First-principles data

1. FeSbS4 (space group Cm), +2.25% shear strain between [010] and [001]: PBE+D3(BJ) magnetic moment 0.00 μ_B/atom
2. W4S5Se3 (space group Pm), -0.5% biaxial strain in the (001) plane: GW (G0W0@PBE) calculated energy band gap 1.22 eV
3. CuAlOSe (space group #160): SevenNet-0 (machine-learned potential) (remark: doubtful: it relaxed to a cell whose proportions differ from the given one's by over 8%; without LO-TO splitting) highest-frequency Γ mode without LO–TO splitting 433 cm⁻¹
4. 1T-SnSe2 (space group P-3m1), -1% biaxial strain in the (0001) plane: r2SCAN+rVV10 V/N 26.1 Å³ per atom; vs experiment: unstrained SnSe2 (P-3m1): volume = 25.73 Å³/atom (diffraction)